{"formula": "YHgTl", "sg": "P-3m1", "xc": "r2SCAN", "magnetic moment [μB per atom]": 0.0}
{"formula": "PbSiO4", "sg": "I41/amd, tetragonal", "xc": "r2SCAN", "magnetic moment [μB per atom]": 0.0}
{"formula": "RbZn4As3", "sg": "P4/mmm, tetragonal", "xc": "PBE", "density [g/cm³]": 5.10, "energy above competing phases [meV/atom]": -23, "cohesive energy [eV/atom]": 2.06, "states at Fermi level [per eV per atom]": 0.04}
{"formula": "LiMnRuCl6", "sg": "P312, trigonal", "xc": "r2SCAN+U+rVV10", "formation energy [eV per atom]": -1.3}
{"formula": "LiYSn", "sg": "Pnma, orthorhombic", "xc": "PBE", "magnetic moment [μB per atom]": 0.0}
{"formula": "Ti3Fe10Si7", "sg": "I4/mmm, tetragonal", "xc": "r2SCAN", "magnetic moment [μB per atom]": 0.0}
{"formula": "KReCl6", "sg": "P42/m, tetragonal", "xc": "r2SCAN", "largest atomic moment [μB]": 1.24, "magnetisation [T]": 0.10, "size of the spin polarisation at Fermi level [%]": 100, "lead of parallel spins over the best other order [meV per magnetic atom]": 14}
{"formula": "tetragonal KH2AsO4", "xc": "HSE06", "magnetic moment [μB per atom]": 0.0}
{"formula": "AlSnO2N", "sg": "Cc, monoclinic", "xc": "PBE", "volume [Å³ per atom]": 11}
{"formula": "CaMg2As2", "sg": "P-3m1, trigonal", "xc": "HSE06", "calculated least direct gap [eV]": 2.42}
{"formula": "Lu2YFe3Al3", "sg": "Imma, orthorhombic", "xc": "r2SCAN", "remark": "the magnetic order is undecided", "magnetic moment [μB per atom]": 0.6}
{"formula": "cubic perovskite SrTiO3", "xc": "PBE", "volume [Å³ per atom]": 12, "experiment": "volume = 11.91 Å³/atom (diffraction)"}
{"formula": "Tl2HgSnTe4", "sg": "I-42m, tetragonal", "xc": "HSE06", "volume [Å³ per atom]": 34, "experiment": "volume = 31.54 Å³/atom (175 K, diffraction)"}
{"formula": "KTiAs", "sg": "P4/nmm", "xc": "r2SCAN", "magnetic moment [μB per atom]": 0.0}
{"formula": "h-HfRuP", "xc": "PBE", "volume [Å³ per atom]": 15}
{"formula": "ErIr2Si2", "sg": "I4/mmm, tetragonal", "xc": "r2SCAN", "remark": "4f moments left out", "magnetic moment [μB per atom]": 0.0}